Calculated properties

* tetragonal Ga5P4As (space group I-4m2): DFT (LDA) electron effective mass m* 0.09 m₀
* tetragonal InHg2CuSe4 (space group I-42m): DFT-PBEsol stiffness matrix element C44 26.38 GPa, Poisson's ratio νH in the Hill approximation 0.357, longitudinal wave speed cL in a polycrystal 3.386 km/s, speed of sound (shear waves, polycrystal) 1.597 km/s, Debye temperature derived from elastic moduli 179.8 K
* tetragonal ZnCu2I4 (space group P-42m): DFT-PBEsol stiffness matrix element C13 22.94 GPa, stiffness matrix element C33 37.98 GPa, stiffness matrix element C44 20.24 GPa, Poisson's ratio νH in the Hill approximation 0.289, longitudinal wave speed cL in a polycrystal 2.875 km/s, speed of sound (shear waves, polycrystal) 1.567 km/s
* monoclinic Sc2AsSe (space group C2/m): DFT-r2SCAN lattice constant a 5.471 Å, b lattice parameter 5.456 Å, c lattice constant 5.460 Å, crystallographic density Dx 4.968 g/cc, mean distance to the closest neighbouring atom 2.728 Å, avg. distance from As to its 6 NNs 2.731 Å
* Sc4P3N (space group Pm-3m): DFT-HSE06 formation energy from the elements -1.51 eV/atom
* orthorhombic Nb2Hf2CN2 (space group Imm2): DFT-PBEsol (remark: without LO-TO splitting) top zone-centre optical mode 632 cm^-1
* trigonal Te4As3PI4 (space group P3m1), uniaxially strained by +1.6% along [1-100]: r2SCAN+D3(BJ) (remark: without LO-TO splitting) top zone-centre optical mode 256 cm^-1
* tetragonal AgZn2BaSi (space group I4mm), using the BaMg2AgSi cell parameters: DFT-PBEsol calculated band gap 0.00 eV
* KBa2SbO (space group P4/mmm): DFT-r2SCAN hole effective mass (harmonic mean over directions) 0.233 m₀
* tetragonal Al5P4As (space group I-4m2), uniaxially strained by -3.6% along [100]: MS-B86bl total energy per atom referenced to zero strain 11.83 meV atom⁻¹, uniaxial tensile stress (negative in compression) -4.973 GPa
* tetragonal Co3Ru3MoTa (space group P4mm): DFT-r2SCAN mean atomic volume 12.9 Å³/atom
* zinc-blende CdTe (space group F-43m), +2% biaxial strain in the (111) plane: CHGNet 0.3.0+D3(BJ) (machine-learned potential) mean atomic volume 34.5 Å³/atom; vs measured: unstrained CdTe (F-43m): volume 34.01 Å³/atom (diffraction)
* ramsdellite-type TiO2, +1.2% equibiaxial strain in (100): DFT-r2SCAN maximum first-shell bond length around oxygen 2.091 Å, strain along the (100) plane normal -0.903 %
* triclinic TiBrCl2 (space group P1): DFT (LDA) net magnetization 0.25 Bohr magnetons per atom
* fergusonite NbLaO4 (space group C2/c), uniaxially strained by -0.8% along [001]: r2SCAN+rVV10+SOC calculated direct band gap 4.362 eV; vs measured: unstrained NbLaO4 (monoclinic fergusonite, C2/c): band gap 4.35 eV (powder, UV-vis diffuse reflectance)
* orthorhombic Cd2MgS3 (space group Immm): DD-r2SCANH calculated band gap 1.90 eV
* fluorite CaF2, [110]–[001] shear strain: +2.25%: DFT-HSE06 (remark: without LO-TO splitting) top zone-centre optical mode 321 cm^-1; vs measured: unstrained CaF2 (fluorite, Fm-3m): highest zone-centre phonon 323 cm⁻¹ (single crystal, 300 K, Raman spectroscopy)
* monoclinic K2CN2 (space group C2/m): DFT-PBEsol calculated band gap 3.37 eV
* monoclinic ThLi2Rb2O4 (space group C2/m): MACE-MPA-0 (machine-learned potential) (remark: without LO-TO splitting) top zone-centre optical mode 538 cm^-1
* tetragonal Ti2ZrScP2 (space group I4mm): MACE-MPA-0 (machine-learned potential) mean atomic volume 16.5 Å³/atom
* ScGa2AlN4 (space group I-4), on the lattice of ScIn2AlN4: M06-HF calculated band gap 9.26 eV
* rhombohedral RuNb3Ti (space group R3m): DFT-PBEsol formation energy from the elements -0.19 eV/atom
* wolframite InTaO4 (space group P2/c), +1% biaxial strain in the (001) plane: DFT-r2SCAN total energy per atom referenced to zero strain 2.243 meV atom⁻¹, average in-plane stress (tensile positive) 2.930 GPa
* monoclinic In3GaAs2PSb (space group Pm): DFT-r2SCAN formation energy from the elements -0.29 eV/atom
* tetragonal La2Mg3Ba (space group P4/mmm), uniaxially strained by -3% along [110]: DFT-PBEsol calculated band gap 0.00 eV
* cubic Ti3Te (space group Pm-3m): DFT-HSE06 near-Fermi-level density of states (DOS, window half-width ≈ 0.2 eV) 0.861 states/eV per atom
* rhombohedral NbTa3S8 (space group R-3m): BEEF-vdW near-Fermi-level density of states (DOS, window half-width ≈ 0.4 eV) 0.478 states/eV per atom
* monoclinic In2CaSiGe (space group C2/m): DFT-PBEsol near-Fermi-level density of states (DOS, window half-width ≈ 0.2 eV) 0.150 states/eV per atom
* WTaMoRu (space group P4mm): PBEsol+SOC near-Fermi-level density of states (DOS, window half-width ≈ 0.2 eV) 0.706 states/eV per atom, Fermi velocity averaged over the Fermi surface 3.387 10⁵ m/s
* tetragonal AuPtAl2Ba (space group I4mm): rMS-RPBEl near-Fermi-level density of states (DOS, window half-width ≈ 0.2 eV) 0.570 states/eV per atom
* tetragonal Zn4TiSc3 (space group P4/mmm): DFT-PBEsol (remark: without LO-TO splitting) top zone-centre optical mode 230 cm^-1
* GeSi11 (space group P3m1): DFT-PBEsol (remark: without LO-TO splitting) top zone-centre optical mode 499 cm^-1